MACE-MPA-0 (machine-learned potential) run on KCrSb2S7 (C2) finished: volume = 30.7 Å3/atom
PBE+D3(BJ) run on ScSbSe2Te (R3m) finished: volume = 26.2 Å3/atom
PBE run on Cd4Hg2SeS5 (P3m1) finished: volume = 27.0 Å3/atom
PET-OMat-S (machine-learned potential) run on Hf5CP3N (Cm) finished: volume = 15.9 Å3/atom
PBE run on AuCuSn2 intermetallic (P-3m1) finished: volume = 21.8 Å3/atom
rev-vdW-DF2 run on ScGe2SbSe5 (P3m1) finished: volume = 24.1 Å3/atom
PET-OMAD-S+D3(BJ) (machine-learned potential) run on ordered Sc0.5In0.5N (P4/mmm) finished: volume = 11.6 Å3/atom
PET-OMAD-S+D3(BJ) (machine-learned potential) run on Sb2Se3 (Pnma) finished: volume = 24.6 Å3/atom [experiment: volume = 27.09 Å³/atom (diffraction)]
non-SCC DFTB (tight binding) run on rock-salt SiC (Fm-3m) finished: volume = 11.4 Å3/atom [experiment: SiC (R3m): volume = 10.35 Å³/atom (diffraction)]
PET-MAD-S 1.6 (machine-learned potential) run on Al3GaP4 (P-43m) finished: volume = 20.5 Å3/atom
PBEsol run on cadmium indium gallium oxide (CdInGaO4) (R3m) finished: volume = 12.7 Å3/atom
PBE+D3(BJ) run on Hg8SeSTe6 (Amm2) finished: volume = 32.1 Å3/atom
r2SCAN run on VIr3 (Pm-3m) finished: volume = 13.8 Å3/atom [experiment: volume = 13.85 Å³/atom (diffraction)]
MACE-MPA-0 (machine-learned potential) run on strontium zirconium niobium oxide (SrZrNb2O8) (C2) finished: volume = 12.9 Å3/atom
PET-OMat-S (machine-learned potential) run on cesium tantalum chloride (Cs2TaCl6) (Fm-3m) finished: volume = 33.4 Å3/atom [experiment: volume = 30.10 Å³/atom (200 K, diffraction)]
PBE run on wurtzite ZnSe finished: volume = 23.5 Å3/atom [experiment: volume = 22.39 Å³/atom (diffraction)]
r2SCAN run on Li5NCl2 (R-3m) finished: volume = 13.5 Å3/atom
PET-OMat-S+D3(BJ) (machine-learned potential) run on AlGaSbBi (I212121) finished: volume = 30.6 Å3/atom
PET-OMAD-S (machine-learned potential) run on SrZn3Cu2 intermetallic (P6/mmm) finished: volume = 16.7 Å3/atom
r2SCAN run on hafnium nickel phosphide (HfNi4P2) (P42/mnm) finished: volume = 11.9 Å3/atom
PBEsol run on hcp Y finished: volume = 31.2 Å3/atom [experiment: volume = 33.18 Å³/atom (diffraction)]
r2SCAN run on In2ScGaO6 (R3) finished: volume = 11.6 Å3/atom
PBE run on Ba2ZrSnO6 (Fm-3m) finished: volume = 15.0 Å3/atom
PBEsol run on CoAl5 intermetallic (P2/m) finished: volume = 14.4 Å3/atom